Formula; Space group; System; Theory; Bulk modulus K [GPa]; measured
CsLi₆BiO₆; R-3m, no. 166; -; MACE-MPA-0 (machine-learned potential); 86; -
MnFe₂; P-3m1, no. 164; -; MEAM (force field); 160; -
Cd₂HgZnS₄; P3m1, no. 156; ordered, space group P3m1, 30% unlike pairs; PET-OMat-S (machine-learned potential); 54; -
SiSn; Pm-3m, no. 221; -; GFN1-xTB (tight binding); 158; -
C15 CaPd2; Fd-3m; -; PET-MAD-S 1.6 (machine-learned potential); 100; -
CoNiTi₂O₆; R3, no. 146; -; rigid-ion Morse (force field); 166; -
BaSrSb₄O₁₂; P2/m, no. 10; -; MACE-MPA-0 (machine-learned potential); 85; -
BiF3; Pm-3m; -; DFT-r2SCAN; 76; -
B1 cadmium sulfide; -; -; DFT-r2SCAN; 83; CdS (hexagonal, P63mc): bulk modulus 61.4 GPa (single crystal, 293 K, Reuss value from single-crystal elastic constants)
Nb₄Zr₂C₃; C2/m, no. 12; -; PET-OMAD-S (machine-learned potential); 160; -
ZrRh3B2; P6/mmm; -; SevenNet-l3i5 (machine-learned potential); 231; -
TiTaAg₂; P2/m, no. 10; -; PET-OMat-S (machine-learned potential); 124; -
HgSiNP; P3m1, no. 156; -; MACE-MPA-0 (machine-learned potential); 96; -
YSc₂N₃; P-3m1, no. 164; -; PET-OMat-S+D3(BJ) (machine-learned potential); 186; -
L10 NiPt; P4/mmm, no. 123; -; PET-OMat-S (machine-learned potential); 212; -
NbSi2; P6222; on the lattice of MoSi2; DFT-PBEsol; 262; unstrained NbSi2 (P6222): bulk modulus 191.5 GPa (single crystal, resonant ultrasound spectroscopy)
PbTiO₂Te; P4/mmm, no. 123; -; DFT-PBE; 87; -
HfNi₃Si₃Ge; Pm, no. 6; -; PET-OMat-S (machine-learned potential); 140; -
Ge₂TeS; P4/mmm, no. 123; -; PET-OMat-S (machine-learned potential); 52; -
WMoTe₄; Pmma, no. 51; -; optB88-vdW; 38; -
V6AlIn; Pm-3; -; SevenNet-l3i5 (machine-learned potential); 140; -
TiVSi₂; Pmmm, no. 47; -; DFT-r2SCAN; 156; -
Al₄NPAs₂; R3m, no. 160; -; DFT-PBEsol; 87; -
W₃Cr₅; Cmm2, no. 35; -; PET-OMat-S (machine-learned potential); 239; -